{"formula": "AgCuS (silver copper sulfide)", "sg": "Cmcm", "case": "(100) facet, 3.9 Å film", "xc": "vdW-DF-C09", "electron affinity [eV]": 2.8}
{"formula": "MgS", "case": "(001) film, about 10 Å thick, with Zn for the outermost Mg", "xc": "r2SCAN meta-GGA", "electron affinity [eV]": 5.1}
{"formula": "ZrO2 (zirconium oxide)", "sg": "Pca2_1", "case": "(100) facet, 10.6 Å film", "xc": "HSE06 hybrid DFT", "remark": "doubtful: the cells may differ in a second way, such as a distortion that only some of them made, so their differences needn't come from the stated change", "electron affinity [eV]": 2.9, "measured": "ZrO2 (phase not stated): electron affinity = 2.5 eV"}
{"formula": "GaAl2P3", "sg": "I-4m2", "case": "(100) surface, 5.8 Å film", "xc": "DFT (PBE)", "electron affinity [eV]": 5.1}
{"formula": "SnO (tin oxide)", "sg": "Pnma", "case": "free-standing 2D crystal, 1 layer", "xc": "rVV10", "electron affinity [eV]": 3.0, "measured": "SnO (P4/nmm): electron affinity = 3.8 eV (printed film about 4 nm thick, UPS)"}
{"formula": "ZrSe3 (zirconium selenide)", "case": "free-standing 2D crystal", "xc": "r²SCAN+rVV10", "electron affinity [eV]": 4.9}
{"formula": "ordered Mg0.5Zn0.5O(11-20)", "sg": "P3m1", "case": "4.9 Å film", "xc": "DFT (PBE)", "electron affinity [eV]": 3.4}
{"formula": "BaHCl", "case": "thin film exposing the (100) face, about 9 Å thick, with Ca for the outermost Ba", "xc": "PBE+D3", "electron affinity [eV]": 2.1}
{"formula": "LiSbO3", "sg": "R-3", "case": "(11-20) surface, 5.2 Å film", "xc": "HSE06 hybrid DFT", "electron affinity [eV]": 4.6}
{"formula": "cubic Ag2O", "sg": "Pn-3m", "case": "(111) surface, 8.2 Å film", "xc": "HSE06+D3(BJ)", "electron affinity [eV]": 4.0}
{"formula": "PbS (lead sulfide)", "case": "thin film exposing the (001) face, about 12 Å thick, with Sn for the outermost Pb", "xc": "optB86b-vdW", "electron affinity [eV]": 3.7}
{"formula": "α-HGaO2", "sg": "Pnma", "case": "(010) surface, 6.0 Å film", "xc": "HSE06@PBE", "electron affinity [eV]": 4.0}
{"formula": "chalcopyrite ZnGeAs2(110)", "sg": "I-42d", "case": "8.1 Å film", "xc": "optB86b-vdW", "electron affinity [eV]": 4.7, "measured": "ZnGeAs2 (chalcopyrite, I-42d): electron affinity = 4.2 eV"}
{"formula": "InGaN2", "sg": "P3m1", "case": "(11-20) surface, 6.7 Å film", "xc": "r²SCAN+D4", "electron affinity [eV]": 4.4}
{"formula": "WMoS4", "sg": "Pmma", "case": "sheet, 1 layer", "xc": "HSE06 hybrid DFT", "electron affinity [eV]": 3.9}
{"formula": "α-GeSe", "case": "free-standing 2D crystal, 3 layers", "xc": "optB88-vdW", "electron affinity [eV]": 3.8, "measured": "GeSe (Pnma): electron affinity = 4.27 eV (ionisation energy less the band gap)"}
{"formula": "hexagonal Na3Sb(0001)", "sg": "P6_3/mmc", "case": "19.1 Å film", "xc": "SCAN", "electron affinity [eV]": 1.9, "measured": "Na3Sb (P63/mmc): electron affinity = 2.1 eV"}
{"formula": "BiSbSeTe2", "sg": "C2/m", "case": "free-standing 2D crystal, 2 layers", "xc": "PBE+D3(BJ)", "electron affinity [eV]": 4.5}
{"formula": "akimotoite (MgSiO3)", "sg": "R-3", "case": "(0001) surface, 18.3 Å film", "xc": "PBEsol+D3", "electron affinity [eV]": 0.8}
{"formula": "In2BAs3(100)", "sg": "Imm2", "case": "3.9 Å film", "xc": "r2SCAN meta-GGA", "electron affinity [eV]": 3.7}
{"formula": "perovskite MgGeO3", "sg": "Pnma", "case": "(100) surface, 7.7 Å film", "xc": "HSE06@PBE", "electron affinity [eV]": 4.2}
{"formula": "Mo3Se2S4", "case": "free-standing 2D crystal", "xc": "DFT (PBEsol)", "electron affinity [eV]": 4.2}
{"formula": "ordered GaSe0.125S0.875", "case": "free-standing 2D crystal", "xc": "DFT (PBEsol)", "remark": "doubtful", "electron affinity [eV]": 3.8}
{"formula": "Ga3PSb2(010)", "sg": "Imm2", "case": "12.7 Å film", "xc": "SCAN", "electron affinity [eV]": 4.3}